DFT results

Q: What does DFT-r2SCAN give for tetragonal Pd<sub>8</sub>Te (I4/mmm) (+1.5% uniaxial strain parallel to [110])?
A: The calculated band gap is 0.0 eV.

Q: What does TASK give for monoclinic AsB<sub>3</sub>InP<sub>3</sub> (Cm) (pressure: 2 GPa)?
A: The calculated minimum direct energy gap is 0.640 eV.

Task: estimate the MACE-MPA-0 (machine-learned potential) result for monoclinic Co<sub>2</sub>Ni<sub>2</sub>Pt<sub>3</sub> (Cm) (remark: without LO-TO splitting).
Answer: highest-frequency Γ mode without LO–TO splitting 250 cm-1

Task: estimate the PET-OMat-S (machine-learned potential) result for rhombohedral AsSb<sub>2</sub>Te (R-3m).
Answer: mean atomic volume 28 Å3/atom

Q: What does r²SCAN-L give for wurtzite magnesium sulfide (B4-type starting model)?
A: The energy relative to the P63mc phase is -7.19 meV atom⁻¹.

Q: What does PBEsol+U+SOC give for tetragonal Ag<sub>2</sub>Ga<sub>2</sub>Pr (I4/mmm)?
A: The near-Fermi-level density of states (DOS, window half-width ≈ 0.2 eV) is 0.585 states/eV per atom, the maximum spin magnetic moment on a single atom is 1.900 Bohr magnetons and the largest single-atom μ<sub>orb</sub> (magnitude) is 2.347 Bohr magnetons.

Task: estimate the mBEEF result for CaAl2Te4 (P-42m) (remark: doubtful).
Answer: hole effective mass (harmonic mean over directions) 0.964 mₑ

Q: What does r²SCAN50 give for orthorhombic Ca<sub>3</sub>GeO (Imma) (+1.5% uniaxial strain parallel to [010])?
A: The calculated band gap is 2.4 eV.
Experiment gives Ca3GeO (Imma) an optical gap of 0.8 eV (from a Tauc plot for a direct gap, at room temperature, by diffuse reflectance, on a pressed powder).

Task: estimate the DFT-PBEsol result for Ca2LaYMg4Si4 (C2/m).
Answer: mean atomic volume 22 Å3/atom

Task: estimate the SOGGA result for trigonal AuInPd<sub>2</sub>Sn<sub>4</sub> (P-3m1).
Answer: near-Fermi-level density of states (DOS, window half-width ≈ 0.2 eV) 0.393 states/eV per atom

Task: estimate the DFT-r2SCAN result for delafossite LaCuO2 (R-3m) (+3% biaxial strain in the (11-20) plane, other dimensions held).
Answer: average electron effective mass 0.85 mₑ

Q: What does DFT-r2SCAN give for tetragonal Al<sub>2</sub>W (I4/mmm)?
A: The density is 8.680 g/cm3, the nearest-neighbor distance averaged over all atoms is 2.682 Å, the cell parameter a is 3.219 Å, the length of lattice vector c is 8.783 Å and the mean bond length between the W site and its 14 nearest neighbours is 2.877 Å.

Task: estimate the PET-OMat-S+D3(BJ) (machine-learned potential) result for WCl6 (R-3).
Answer: mean atomic volume 26 Å3/atom
As measured, WCl6 (R-3) has a volume of 25.50 Å³/atom (diffraction).

Q: What does DFT-r2SCAN give for MgZn3S2Te2 (R3m) (remark: doubtful: two programs disagree under PBEsol)?
A: The length of lattice vector c is 40.93 Å.

Q: What does r²SCAN+D3(BJ) give for GaAlSe3 (Cmc21) (+1.2% biaxial strain in the (010) plane)?
A: The hole effective mass (harmonic mean over directions) is 0.566 mₑ, the energy difference ΔE with respect to the unstrained lattice is 2.987 meV atom⁻¹ and the average in-plane normal stress (+ tensile, − compressive) is 1.799 GPa.

Task: estimate the DFT-r2SCAN result for tetragonal Hf<sub>5</sub>Te<sub>4</sub> (I4/m) (under biaxial strain of -0.5% in the (001) plane).
Answer: near-Fermi-level density of states (DOS, window half-width ≈ 0.2 eV) 0.526 states/eV per atom, energy difference ΔE with respect to the unstrained lattice 0.408 meV atom⁻¹ and average in-plane normal stress (+ tensile, − compressive) -0.608 GPa

Q: What does SevenNet-l3i5 (machine-learned potential) give for Sc5P4Sb (R-3m)?
A: The K<sub>0</sub> is 90 GPa.

Q: What does PET-OMat-S (machine-learned potential) give for LaZnAl (P63mc)?
A: The mean atomic volume is 24 Å3/atom.

Task: estimate the mBEEF result for orthorhombic Co<sub>5</sub>IrMo<sub>2</sub> (Amm2).
Answer: formation enthalpy 0.0 eV per atom

Task: estimate the DFT-r2SCAN result for KTlI2 (R-3m) (at 6 GPa).
Answer: hole effective mass (harmonic mean over directions) 0.582 mₑ

Task: estimate the rev-vdW-DF2 result for cubic MgRhRuZr (P-43m).
Answer: calculated band gap 0.0 eV

Task: estimate the DFT (LDA) result for MgAg2Zn (P4/mmm).
Answer: near-Fermi-level density of states (DOS, window half-width ≈ 0.2 eV) 0.246 states/eV per atom

Task: estimate the HSE06+BSE result for Ca4SiGeO8 (Cmmm).
Answer: refractive index at λ = 589 nm from the Bethe–Salpeter equation 1.971

Q: What does PET-MAD-S 1.6 (machine-learned potential) give for hexagonal C<sub>2</sub>GaNb<sub>4</sub>Pb (P-6m2)?
A: The mean atomic volume is 16 Å3/atom.